Simulation summary

hybrid DFT (HSE06) predicts that Ni₂CuAl₄ (R3̄m, No. 166) has a density of electronic states g(E) within roughly 0.2 eV on either side of the Fermi level of 0.264 states/eV per atom.

DFT (PBEsol) predicts that Zn₂GaGe (Pmma, No. 51) has a density of electronic states g(E) within roughly 0.2 eV on either side of the Fermi level of 0.334 states/eV per atom.

BEEF-vdW gives Hf2VPt (P4/mmm) a density of electronic states g(E) within roughly 0.2 eV on either side of the Fermi level of 1.075 states/eV per atom, a mean magnitude of the group velocity on the Fermi surface of 3.426 10⁵ m/s, a Voigt-Reuss-Hill Poisson ratio ν_VRH of 0.339, a polycrystalline P-wave velocity of 4.089 km s⁻¹, a polycrystalline shear wave velocity of 2.019 km s⁻¹ and a Debye temperature derived from elastic moduli of 257.5 K.

hybrid DFT (HSE06) gives Ir₃Pt₂Al₅ (P4/mmm, No. 123) ((001) in-plane biaxial strain of -2%) a density of electronic states g(E) within roughly 0.2 eV on either side of the Fermi level of 0.180 states/eV per atom.

DFT (PBEsol) gives Ca₅Au₄Mg (P4/mmm, No. 123) (uniaxial strain ε = +1.2% along [001]) a density of electronic states g(E) within roughly 0.2 eV on either side of the Fermi level of 0.674 states/eV per atom, a strain-induced change in total energy of 0.395 meV atom⁻¹ and a σ (uniaxial, tension positive) of 0.399 GPa.

rev-vdW-DF2 gives CoPdNi2Si4 (Pm) (-3% biaxial strain in the (001) plane) a density of electronic states g(E) within roughly 0.2 eV on either side of the Fermi level of 0.279 states/eV per atom.

AM05 gives BiSbSTe₂ (Imm2, No. 44) a density of electronic states g(E) within roughly 0.2 eV on either side of the Fermi level of 0.646 states/eV per atom.

HSE12s predicts that Ti2Ru7 (Fmmm) has a density of electronic states g(E) within roughly 0.2 eV on either side of the Fermi level of 0.798 states/eV per atom.

DFT (r2SCAN) gives NbWMoCo₅ (Amm2, No. 38) a density of electronic states g(E) within roughly 0.2 eV on either side of the Fermi level of 0.805 states/eV per atom, a spin polarization ratio near the Fermi energy of 4.03 % and a maximum site-projected spin moment of 1.400 μB.

AM05 gives Ni2Al3 (I4/mmm) (+2.4% uniaxial strain along [100]) a density of electronic states g(E) within roughly 0.2 eV on either side of the Fermi level of 0.267 states/eV per atom.

DFT (PBEsol) gives NbZn₂ (I4/mmm, No. 139) a density of electronic states g(E) within roughly 0.2 eV on either side of the Fermi level of 0.301 states/eV per atom, a mean magnitude of the group velocity on the Fermi surface of 6.707 10⁵ m/s, a G_VRH of 67.75 GPa, a Hill Young's modulus EH of 175.1 GPa, a Voigt-Reuss-Hill Poisson ratio ν_VRH of 0.292 and a polycrystalline P-wave velocity of 5.264 km s⁻¹.

revTPSS predicts that Mg2Al (C2/c) has a density of electronic states g(E) within roughly 0.2 eV on either side of the Fermi level of 0.439 states/eV per atom.

PBEsol+U gives GdCoPbSi₂ (Aem2, No. 39) a density of electronic states g(E) within roughly 0.2 eV on either side of the Fermi level of 0.409 states/eV per atom, a spin polarization ratio near the Fermi energy of 1.60 % and a maximum site-projected spin moment of 6.906 μB.

DFT (PBEsol) predicts that ordered TiIn₀.₅Al₀.₅ (P4/mmm, No. 123) ((100) in-plane biaxial strain of -0.8%) has a density of electronic states g(E) within roughly 0.2 eV on either side of the Fermi level of 0.846 states/eV per atom, a mean magnitude of the group velocity on the Fermi surface of 3.041 10⁵ m/s, a strain-induced change in total energy of 1.619 meV atom⁻¹ and an average in-plane stress (tensile positive) of -1.845 GPa.

MVS gives L12 Fe₃Pt (Pm3̄m, No. 221) a density of electronic states g(E) within roughly 0.2 eV on either side of the Fermi level of 0.997 states/eV per atom, a mean magnitude of the group velocity on the Fermi surface of 2.960 10⁵ m/s, a spin polarization ratio near the Fermi energy of -70.88 % and a maximum site-projected spin moment of 3.029 μB. In the lab, it shows an ordered moment of 2.7 μB (for Fe).

MS2 gives Zr₄FeNiAs₂ (Pm, No. 6) a density of electronic states g(E) within roughly 0.2 eV on either side of the Fermi level of 0.762 states/eV per atom.

optB88-vdW gives RuCu (Pm-3m) a density of electronic states g(E) within roughly 0.2 eV on either side of the Fermi level of 1.458 states/eV per atom and a mean magnitude of the group velocity on the Fermi surface of 3.398 10⁵ m/s.

optB88-vdW gives AuAsSe (P2₁/m, No. 11) (external pressure of 1.5 GPa) (remark: doubtful) a density of electronic states g(E) within roughly 0.2 eV on either side of the Fermi level of 0.432 states/eV per atom.

hybrid DFT (HSE06) predicts that Zr₆CrSb₂ (P6̄2m, No. 189) (uniaxial strain ε = -1% along [11̄00]) has a density of electronic states g(E) within roughly 0.2 eV on either side of the Fermi level of 0.470 states/eV per atom, a strain-induced change in total energy of 0.763 meV atom⁻¹ and a σ (uniaxial, tension positive) of -1.220 GPa.

DFT (r2SCAN) predicts that Pt₂Ni₃Pb₄ (P3m1, No. 156) ((0001) in-plane biaxial strain of -0.75%) has a density of electronic states g(E) within roughly 0.2 eV on either side of the Fermi level of 0.501 states/eV per atom, a strain-induced change in total energy of 1.367 meV atom⁻¹ and an average in-plane stress (tensile positive) of -1.591 GPa.

DFT (r2SCAN) gives TiFeNiAl (F4̄3m, No. 216) a density of electronic states g(E) within roughly 0.2 eV on either side of the Fermi level of 0.352 states/eV per atom, a mean magnitude of the group velocity on the Fermi surface of 3.791 10⁵ m/s and a spin polarization ratio near the Fermi energy of 90.12 %.

mBEEF gives Co₃Pd (P6̄m2, No. 187) (cell parameters taken from Co₃Ni) a density of electronic states g(E) within roughly 0.2 eV on either side of the Fermi level of 0.684 states/eV per atom, a mean magnitude of the group velocity on the Fermi surface of 4.092 10⁵ m/s, a spin polarization ratio near the Fermi energy of -59.57 % and a maximum site-projected spin moment of 1.797 μB.

DFT (PBEsol) predicts that KRhF₆ (R3̄, No. 148) ((101̄0) in-plane biaxial strain of +1%) has a density of electronic states g(E) within roughly 0.2 eV on either side of the Fermi level of 0.835 states/eV per atom, a spin polarization ratio near the Fermi energy of -99.98 %, a maximum site-projected spin moment of 1.162 μB, a strain-induced change in total energy of -0.188 meV atom⁻¹ and an average in-plane stress (tensile positive) of 0.324 GPa.

DFT-LDA gives Pd3Sn (Fm-3m) (on the lattice of Ni3Sn) a density of electronic states g(E) within roughly 0.2 eV on either side of the Fermi level of 0.310 states/eV per atom and a mean magnitude of the group velocity on the Fermi surface of 10.42 10⁵ m/s.

PBEsol+SOC predicts that Sc₃FeSn (Pm3̄m, No. 221) has a density of electronic states g(E) within roughly 0.2 eV on either side of the Fermi level of 0.728 states/eV per atom.

DFT-LDA gives Ru₂NiAl (Fm3̄m, No. 225) ((001) in-plane biaxial strain of +0.5%) a density of electronic states g(E) within roughly 0.2 eV on either side of the Fermi level of 1.150 states/eV per atom and a mean magnitude of the group velocity on the Fermi surface of 2.731 10⁵ m/s.

LAK predicts that AgInSeTe (R3m, No. 160) (+2.4% biaxial strain in (0001), no Poisson relaxation) has a density of electronic states g(E) within roughly 0.2 eV on either side of the Fermi level of 0.248 states/eV per atom.

DFT (r2SCAN) gives ScMnPd₆ (P4/mmm, No. 123) a density of electronic states g(E) within roughly 0.2 eV on either side of the Fermi level of 0.776 states/eV per atom, a spin polarization ratio near the Fermi energy of -12.88 %, a maximum site-projected spin moment of 4.299 μB and an orbital part of the moment on the most strongly magnetic element of 0.005 μB.

mBEEF gives Ti₂HfVN₄ (R3m, No. 160) ((0001) in-plane biaxial strain of -3%) a density of electronic states g(E) within roughly 0.2 eV on either side of the Fermi level of 0.471 states/eV per atom, a strain-induced change in total energy of 28.27 meV atom⁻¹ and an average in-plane stress (tensile positive) of -17.10 GPa.

DFT-LDA gives CdScAu (P-62m) (on the lattice of MgScAu) a density of electronic states g(E) within roughly 0.2 eV on either side of the Fermi level of 0.785 states/eV per atom.

hybrid DFT (HSE06) gives CeCu₂Pb₂ (I4/mmm, No. 139) a density of electronic states g(E) within roughly 0.2 eV on either side of the Fermi level of 0.258 states/eV per atom, a spin polarization ratio near the Fermi energy of -1.27 % and a maximum site-projected spin moment of 1.016 μB.

DFT (PBEsol) predicts that Li2NbF6 (P-31m) has a density of electronic states g(E) within roughly 0.2 eV on either side of the Fermi level of 1.499 states/eV per atom, a G_VRH of 33.62 GPa, a Hill Young's modulus EH of 85.00 GPa, a single-crystal elastic constant C11 of 94.55 GPa, a single-crystal elastic constant C12 of 34.11 GPa and a single-crystal elastic constant C13 of 44.44 GPa.